PBE predicts that LaTiFe<sub>4</sub>Si<sub>4</sub> (C2/m) has a mean atomic volume of 14.6 Å^3/atom. non-SCC DFTB (tight binding) predicts that silicon dioxide (Fddd) has a mean atomic volume of 13.1 Å^3/atom. Measurements on SiO2 (P3121) find a volume of 12.56 Å³/atom (diffraction). LDA predicts that SnGe<sub>3</sub>Se<sub>4</sub> (Pm) (-2% uniaxial strain along [100]) has a mean atomic volume of 22.6 Å^3/atom. PBEsol gives Zr<sub>2</sub>Nb<sub>3</sub>C<sub>2</sub>N<sub>3</sub> (R3m) (+1% biaxial strain in the (11-20) plane) a mean atomic volume of 11.4 Å^3/atom.